Calculated properties

PBEsol gives V2TaNa9Te12 (P3m1) an average volume per atom of 29.8 Å^3/atom.

r2SCAN gives Ga2In2MgBa (P-3m1) an average volume per atom of 26.1 Å^3/atom.

PBEsol predicts that Ba4SrCa3Te8 (R-3m) has an average volume per atom of 37.0 Å^3/atom.

PBEsol gives Gd2Si2O7 (P21/c) an average volume per atom of 13.2 Å^3/atom. Experimentally, Gd2Si2O7 (P-1) has a volume of 12.29 Å³/atom (diffraction).

EAM (force field) predicts that AuPt2Fe (R-3m) has an average volume per atom of 14.4 Å^3/atom.

HSE06 predicts that Sc2Se3 (R-3c) has an average volume per atom of 24.3 Å^3/atom.

PBEsol gives cubic HfCs2Br6 an average volume per atom of 34.8 Å^3/atom.

PBEsol predicts that CoRb2F4 (I4/mmm) has an average volume per atom of 16.4 Å^3/atom.

r2SCAN+D3(BJ) predicts that Hg2SeS (P21/m) has an average volume per atom of 26.1 Å^3/atom.

MACE-MPA-0 (machine-learned potential) predicts that CsMgBr3 (P63/mmc) has an average volume per atom of 34.8 Å^3/atom.

PBEsol gives AlSiP3 (Pnma) an average volume per atom of 17.5 Å^3/atom. As measured, AlSiP3 (Pnma) has a volume of 17.61 Å³/atom (diffraction).

HSE06 predicts that CrZrHf2N4 (Pmmm) has an average volume per atom of 11.2 Å^3/atom.

MACE-MPA-0 (machine-learned potential) gives cotunnite-type ZrO2 (Pnma) an average volume per atom of 10.6 Å^3/atom. In the lab, ZrO2 (P21/c) shows a volume of 11.74 Å³/atom (diffraction).

r2SCAN predicts that GaNiIr2Ti3Si2 (Amm2) has an average volume per atom of 14.0 Å^3/atom.

MACE-MPA-0 (machine-learned potential) predicts that rhombohedral GaLaO3 has an average volume per atom of 12.1 Å^3/atom. When it is measured, the volume is 11.91 Å³/atom (diffraction).

PET-OMat-S (machine-learned potential) gives VCsSSe2 (P-1) an average volume per atom of 31.3 Å^3/atom.

r2SCAN predicts that rhombohedral BiBaO3 has an average volume per atom of 16.6 Å^3/atom. When it is measured, the volume is 16.52 Å³/atom (diffraction).

PBEsol gives InCo2Y2 (C2/c) an average volume per atom of 19.2 Å^3/atom.

PBEsol gives Ag4LaBa3 (P4/mmm) an average volume per atom of 30.5 Å^3/atom.

HSE06 predicts that MnY2MgB (P4/mmm) has an average volume per atom of 22.6 Å^3/atom.

PBEsol gives BaCuSbTe3 (P21/m) an average volume per atom of 31.5 Å^3/atom.

PBEsol predicts that PtBa4P (C2/c) has an average volume per atom of 44.5 Å^3/atom.

PBEsol predicts that Ta6W (C2/m) has an average volume per atom of 17.3 Å^3/atom.

SG4 predicts that Pb2BeMgP4 (I-4) has an average volume per atom of 22.9 Å^3/atom.